{"compound": "rock-salt CaO", "space_group": "Fm-3m", "method": "r2SCAN+D3(BJ)-ATM", "remark": "without LO-TO splitting", "top optical phonon [cm-1]": 290, "expt.": "highest zone-centre phonon 311 cm⁻¹"}
{"compound": "B2 MnHg", "method": "SevenNet-l3i5 (machine-learned potential)", "remark": "not the ground state; without LO-TO splitting", "top optical phonon [cm-1]": 80}
{"compound": "ThCoSn4", "space_group": "#63", "method": "PET-OMat-S (machine-learned potential)", "remark": "doubtful: it relaxed to a cell whose proportions differ from the given one's by over 8%; without LO-TO splitting", "top optical phonon [cm-1]": 219}
{"compound": "low quartz (silicon dioxide)", "system": "biaxially strained by +2% in the (0001) plane, cell otherwise fixed", "method": "non-SCC DFTB (tight binding)", "remark": "without LO-TO splitting", "top optical phonon [cm-1]": 1187, "expt.": "unstrained SiO2 (P3221): highest zone-centre phonon 1157 cm⁻¹ (1.5 K, infrared reflectivity fit)"}
{"compound": "wurtzite cadmium(II) sulfide", "system": "+3% isotropic strain within the (0001) plane", "method": "GGA-PBE", "remark": "without LO-TO splitting", "top optical phonon [cm-1]": 275, "expt.": "CdS (F-43m): highest zone-centre phonon 246 cm⁻¹ (film, 4.1 nm, 100 K, in situ resonant Raman)"}
{"compound": "NbV", "space_group": "#65", "system": "+2.4% isotropic strain within the (010) plane", "method": "MACE-MPA-0 (machine-learned potential)", "remark": "without LO-TO splitting", "top optical phonon [cm-1]": 175}
{"compound": "A15 V3Au", "method": "GGA-PBE", "remark": "without LO-TO splitting", "top optical phonon [cm-1]": 226}
{"compound": "Y2ScInN4", "space_group": "#10", "system": "-1.5% isotropic strain within the (010) plane", "method": "MACE-MPA-0+D3(BJ) (machine-learned potential)", "remark": "without LO-TO splitting", "top optical phonon [cm-1]": 587}
{"compound": "rhombohedral LaAlO3", "space_group": "R-3c", "system": "+3% uniaxial strain along [0001]", "method": "GGA-PBEsol", "remark": "without LO-TO splitting", "top optical phonon [cm-1]": 738}
{"compound": "BN", "space_group": "P-6m2", "system": "+0.75% shear strain between [1-100] and [0001]", "method": "vdW-DF-cx", "remark": "doubtful: differences from other cells or methods may come from unequal k-meshes, smearings or other settings; without LO-TO splitting", "top optical phonon [cm-1]": 1392, "expt.": "unstrained BN (hexagonal, P63/mmc): highest zone-centre phonon 1370 cm⁻¹ (Lorentz oscillator parameters from literature infrared data)"}
{"compound": "rhombohedral Bi2Se3", "space_group": "R-3m", "method": "PBE+D3(BJ)", "remark": "without LO-TO splitting", "top optical phonon [cm-1]": 179, "expt.": "highest zone-centre phonon 177.7 cm⁻¹ (4 K, Raman scattering)"}
{"compound": "spinel cobalt orthotitanate", "space_group": "#227", "method": "GGA-PBEsol", "remark": "without LO-TO splitting", "top optical phonon [cm-1]": 714, "expt.": "Co2TiO4 (alloy, Fd-3m): highest zone-centre phonon 701.8 cm⁻¹ (Raman)"}
{"compound": "Hf2Zr3Ti3N8", "space_group": "#10", "method": "SevenNet-l3i5 (machine-learned potential)", "remark": "without LO-TO splitting", "top optical phonon [cm-1]": 552}
{"compound": "AuGa3", "space_group": "#223", "method": "PET-OMat-S (machine-learned potential)", "remark": "without LO-TO splitting", "top optical phonon [cm-1]": 207}
{"compound": "zinc-blende cadmium selenide", "space_group": "#216", "system": "+1.5% isotropic strain within the (111) plane", "method": "PBE+D4", "remark": "without LO-TO splitting", "top optical phonon [cm-1]": 165, "expt.": "unstrained CdSe (zincblende, F-43m): zone-centre TO phonon 169 cm⁻¹ (300 K)"}
{"compound": "rock-salt scandium phosphide", "space_group": "#225", "method": "SevenNet-l3i5 (machine-learned potential)", "remark": "without LO-TO splitting", "top optical phonon [cm-1]": 279}
{"compound": "HfCrFe2", "space_group": "P4/mmm", "system": "-1.2% uniaxial strain along [001]", "method": "GGA-PBEsol", "remark": "without LO-TO splitting", "top optical phonon [cm-1]": 282}
{"compound": "Na6GeTe", "space_group": "#47", "method": "PET-OMAD-S (machine-learned potential)", "remark": "without LO-TO splitting", "top optical phonon [cm-1]": 244}
{"compound": "Nb4As2O", "space_group": "#187", "method": "MACE-MPA-0 (machine-learned potential)", "remark": "without LO-TO splitting", "top optical phonon [cm-1]": 382}
{"compound": "PbZnTe2", "space_group": "#186", "method": "rVV10", "remark": "without LO-TO splitting", "top optical phonon [cm-1]": 177}
{"compound": "Al2PSb", "space_group": "P3m1", "system": "-1.5% uniaxial strain along [11-20], other dimensions held", "method": "PET-OMAD-S+D3(BJ) (machine-learned potential)", "remark": "without LO-TO splitting", "top optical phonon [cm-1]": 422}
{"compound": "pyrite-type CdS2", "method": "PET-MAD-S 1.6 (machine-learned potential)", "remark": "without LO-TO splitting", "top optical phonon [cm-1]": 484}
{"compound": "alpha-gallium(III) nitride", "method": "Tersoff (force field)", "remark": "without LO-TO splitting", "top optical phonon [cm-1]": 788, "expt.": "highest zone-centre phonon 692 cm⁻¹ (300 K, inelastic x-ray scattering)"}
{"compound": "SnGeSeTe", "space_group": "#160", "system": "under uniaxial strain of +3% in the [0001] direction, other dimensions fixed", "method": "MACE-MPA-0 (machine-learned potential)", "remark": "without LO-TO splitting", "top optical phonon [cm-1]": 172}